Computed values

AM05 run on potassium sodium zinc hydride (KNa2ZnH5) in Immm finished: formation energy per atom = -0.1 eV/atom
DFT (r2SCAN) run on PbZrO3 in R-3 finished: formation energy per atom = -2.7 eV/atom
DFT-PBEsol run on CoNi4 intermetallic in Immm finished: DOS within ~0.2 eV of EF = 1.300 states/eV per atom, spin polarisation near the Fermi level = -75.01 %, polycrystalline shear modulus in the Voigt-Reuss-Hill approximation = 116.1 GPa, Young's modulus E in the Hill approximation = 298.8 GPa, largest atomic spin magnetic moment = 1.748 Bohr magnetons, polycrystalline Poisson's ratio ν (Hill average) = 0.287
r2SCAN+rVV10 run on Hf2Cr3Mn intermetallic in R-3m, +3.6% uniaxial deformation along [11-20] finished: average volume per atom = 14 Å^3/atom
DFT (r2SCAN) run on Fr3CsBr4I4 in Amm2 finished: formation energy per atom = -1.4 eV/atom
MS-B86bl run on strontium calcium cadmium selenide (SrCa2Cd3Se6) in C2 (remark: doubtful: the cell and its end members may not have kept one structure) finished: mixing enthalpy with respect to C2/m SrCa5Se6 and C2/m SrCd5Se6 = 21.26 meV per atom
DFT-PBEsol run on Ta5Cu intermetallic in C2/m finished: average volume per atom = 17 Å^3/atom
DFT (r2SCAN) run on CsSiTe3 in P-1 finished: average volume per atom = 41 Å^3/atom
DFT-PBEsol run on zinc-blende HgSe in F-43m finished: average volume per atom = 29 Å^3/atom; vs experiment: volume 27.98 Å³/atom (diffraction)
PET-OMAD-S (machine-learned potential) run on rock-salt CaO, +3% [110]/[001] shear strain finished: strain energy per atom = 2.809 meV per atom, shearing stress (τ) = 2.233 GPa
DFT-PBEsol run on TiCrRu6 intermetallic in P4/mmm finished: average volume per atom = 13 Å^3/atom
PET-OMAD-S+D3(BJ) (machine-learned potential) run on HfSSe in P3m1, +2% biaxial strain in the (0001) plane finished: lowest optical-branch frequency at the BZ center (negative for an imaginary mode) = 20.84 cm-1
r2SCAN+D3(BJ) run on SnReS3Se in P3m1 finished: average volume per atom = 21 Å^3/atom
DFT-PBEsol run on iron ruthenium silicide (FeRuSi8) in Cmmm finished: Debye temperature (elastic) = 551.5 K
DFT (r2SCAN) run on Sc2Ru3Ir intermetallic in R-3m, lattice fixed to that of Sc2Fe3Ir (remark: without LO-TO splitting) finished: ω_max(Γ) = 337 cm-1
TPSS run on Sr2Ca2Ru4Si3Ge in I4mm (remark: doubtful: it includes the strain energy of another functional's geometry) finished: mixing enthalpy with respect to P4mm SrCaRu2Ge2 and P4mm SrCaRu2Si2 = -2.769 meV per atom
DFT (LDA) run on MnRh4 intermetallic in I4/m (remark: not the ground state) finished: DOS within ~0.2 eV of EF = 1.245 states/eV per atom, spin polarisation near the Fermi level = 24.85 %, largest atomic spin magnetic moment = 2.806 Bohr magnetons
MACE-MPA-0 (machine-learned potential) run on Ni3In in Pm-3m, +2% uniaxial strain along [110], other dimensions held finished: strain energy per atom = 3.995 meV per atom, longitudinal stress in uniaxial tension (+) or compression (−) = 4.697 GPa
MS2 run on NbPd4 intermetallic in I4/m finished: calculated E_gap = 0.0 eV
hybrid DFT (HSE06) run on Au3Ag2In intermetallic in P-6m2, +0.75% [11-20]/[0001] shear strain finished: calculated E_gap = 0.0 eV
r2SCAN+SOC run on lanthanum zirconium nitride (La2ZrN3) in P-3m1 finished: average volume per atom = 16 Å^3/atom
HSE06+D3(BJ) run on copper indium selenide (CuInSe2) in Pm, at a pressure of 0.5 GPa finished: average volume per atom = 22 Å^3/atom; vs experiment: CuInSe2 (I-42d) at ambient pressure: volume 24.30 Å³/atom (293 K, diffraction)
r2SCAN+D4 run on CuC4N2H4Cl2 in C2/m finished: average volume per atom = 11 Å^3/atom; vs experiment: volume 11.75 Å³/atom (295 K, diffraction)
DFT-PBEsol run on Ca2MgZn3 intermetallic in R-3m finished: ρ(300 K) = 20 micro-ohm cm